formula	space group	system	lab value	method	remark	result
orthorhombic ZnMg3STe3	Pmm2, No. 25	-	-	DFT-HSE06	-	theoretical bandgap 2.48 eV
rhombohedral AlB3Sb4	R3m, No. 160	-	-	DFT-r2SCAN	without LO-TO splitting	top zone-centre optical mode 592 1/cm
hexagonal cadmium selenide	-	-0.75% uniaxial strain along [11-20]	unstrained CdSe (P63mc): volume 28.05 Å³/atom (diffraction)	MACE-MPA-0 (machine-learned potential)	-	cell volume per atom 30.2 Å³ per atom
triclinic Ga4Pb3CaO10	P1, No. 1	-	-	DFT-r2SCAN	-	hole effective mass (harmonic mean over directions) 1.553 m_e; G_Hill 47.41 GPa; VRH-averaged elastic modulus E 125.0 GPa; highest zone-center phonon frequency of the computed cell 783.7 1/cm; ν_H 0.318; polycrystalline longitudinal elastic wave velocity v_l 4.823 km/s